Computed values

Crystal  Space group  System  Functional  Remark  Result  expt.
AlZnCuY  #160  -  MS2  -  electronic density of states near the Fermi level (within about 0.2 eV) 0.544 states/eV per atom; ⟨v<sub>F</sub>⟩ 5.041 10⁵ m/s  -
TiTe3  P21/m  -  rVV10  -  cell volume per atom 28.4 Å^3/atom  -
half-Heusler NbIrGe  F-43m  -  optB88-vdW  without LO-TO splitting  highest optical phonon frequency at Γ 210 cm⁻¹  -
In<sub>2</sub>Si<sub>2</sub>S<sub>3</sub>O<sub>3</sub>  #1  uniaxial strain ε = +2% along [001]  PBEsol  -  ΔE vs. the undeformed cell 1.787 meV/atom; σ (uniaxial, tension positive) 1.680 GPa  -
CaCs<sub>2</sub>Cl<sub>2</sub>I<sub>2</sub>  #139  -  r²SCAN+D3(BJ)-ATM+SOC  -  ΔE<sub>f</sub> -2.35 eV/atom  -
Ru<sub>3</sub>Mo  #194  -  r2SCAN  -  phonon-limited basal-plane resistivity at 300 K 29.83 μΩ cm; phonon resistivity ρ<sub>ph</sub> parallel to c at T = 300 K 15.24 μΩ cm; electron-phonon coupling strength λ 0.782; electronic mean free path at T = 300 K 3.705 nm  -
In<sub>5</sub>NP<sub>3</sub>As  #44  uniaxial strain ε = -2% along [100]  HISS+SOC  -  theoretical bandgap energy 0.76 eV  -
Mg<sub>3</sub>PbSe<sub>2</sub>Te<sub>2</sub>  #38  -  BLYP  -  theoretical bandgap energy 1.91 eV  -
InPd<sub>2</sub>Gd  #71  -  HISS  -  cell volume per atom 19.8 Å^3/atom  InPd2Gd (Fm-3m): volume = 19.27 Å³/atom (diffraction)
WAlLuO<sub>6</sub>  #149  -  PBEsol  -  electron effective mass 1.10 m_0  -
Si7C  P-4m2  -0.8% biaxial strain in the (110) plane  r2SCAN  -  electronic density of states near the Fermi level (within about 0.2 eV) 0.026 states/eV per atom; ΔE vs. the undeformed cell 1.520 meV/atom; average in-plane stress (tensile positive) -1.769 GPa  -
GeCd<sub>2</sub>Zn<sub>3</sub>O<sub>6</sub>  #146  -  PBEsol  -  ΔE<sub>f</sub> -1.25 eV/atom  -
CuPt4  I4/m  -1.6% biaxial strain in the (001) plane  HSE06  -  electronic density of states near the Fermi level (within about 0.2 eV) 0.763 states/eV per atom; ΔE vs. the undeformed cell 3.564 meV/atom; average in-plane stress (tensile positive) -1.596 GPa  -
Mn<sub>3</sub>FeB<sub>2</sub>  #42  -1% (001) biaxial strain  rMS-RPBEl  -  electronic density of states near the Fermi level (within about 0.2 eV) 0.830 states/eV per atom; ΔE vs. the undeformed cell 2.574 meV/atom; average in-plane stress (tensile positive) -5.066 GPa  -
K3SbTe3  R3m  -  MGGAC  -  orientationally averaged effective hole mass (harmonic average) 0.763 m_0  -
LuCdAsS  #160  lattice fixed to that of CdInAsS  PET-MAD-S 1.6 (machine-learned potential)  -  lowest zone-center optical phonon frequency (negative if imaginary) 28.28 cm⁻¹  -
Al<sub>2</sub>Sc<sub>6</sub>CN  #225  uniaxial strain ε = +1.2% along [111]  r2SCAN  -  cell volume per atom 17.8 Å^3/atom  -
AlNaCs<sub>2</sub>Br<sub>3</sub>F<sub>3</sub>  #42  -  PET-MAD-S 1.6 (machine-learned potential)  -  ΔE<sub>f</sub> -2.61 eV/atom  -
LuTaO4  Cmcm  -  r²SCAN+D3(BJ)-ATM  -  electron effective mass 0.53 m_0  -
Ti3Mo2  I4/mmm  -  HSE12+SOC  -  electronic density of states near the Fermi level (within about 0.2 eV) 0.769 states/eV per atom  -
MgBa<sub>2</sub>S<sub>3</sub>  #164  -  HSE06  -  theoretical bandgap energy 2.83 eV  -
VGaF6  R-3  +2.25% biaxial strain in the (0001) plane  r2SCAN  -  lowest zone-center optical phonon frequency (negative if imaginary) 119.3 cm⁻¹  -
A15 V<sub>3</sub>Ge  #223  uniaxial strain ε = -1.2% along [110]  HISS  -  cell volume per atom 13.0 Å^3/atom  unstrained V3Ge (Pm-3n): volume = 13.61 Å³/atom (diffraction)
MgCaSr<sub>2</sub>O<sub>4</sub>  #65  -  PBEsol  -  cell volume per atom 14.5 Å^3/atom  -
ZnWTi<sub>2</sub>  #225  -  LDA  -  electronic density of states near the Fermi level (within about 0.2 eV) 0.962 states/eV per atom; ⟨v<sub>F</sub>⟩ 3.100 10⁵ m/s  -
InCuHf  #186  -  HSEsol  -  theoretical bandgap energy 0.00 eV  -
γ-TaNO  -  uniaxial strain ε = -1.5% along [001]  WC  -  ΔE vs. the undeformed cell 2.626 meV/atom; σ (uniaxial, tension positive) -4.128 GPa  -
InZr<sub>3</sub>  #194  lattice fixed to that of Ti<sub>3</sub>In  r2SCAN  -  room-temperature resistivity 45.3 μΩ cm  -
Ir<sub>3</sub>Fe  #123  -  BLYP  -  cell volume per atom 14.7 Å^3/atom  -
Nb<sub>4</sub>CN<sub>3</sub>  #42  -  MACE-MPA-0 (machine-learned potential)  -  VRH shear modulus G 138.9 GPa; isotropic Young's modulus in the Voigt–Reuss–Hill (VRH) scheme 369.1 GPa; highest Gamma-point phonon wavenumber of the calculated cell 575.4 cm⁻¹; mixing enthalpy with respect to P-6m2 NbN and P-6m2 NbC 39.44 meV/atom; Voigt-Reuss-Hill Poisson ratio ν<sub>VRH</sub> 0.329; polycrystalline longitudinal sound velocity 8.266 km/s  -
GeSb<sub>2</sub>Se<sub>2</sub>Te<sub>2</sub>  #166  -2% (10-10) biaxial strain  r2SCAN  -  lowest zone-center optical phonon frequency (negative if imaginary) -71.52 cm⁻¹  -
Ba4SSe3  P4/mmm  on the lattice of Sr4SSe3  HSE06  -  lowest zone-center optical phonon frequency (negative if imaginary) 31.42 cm⁻¹  -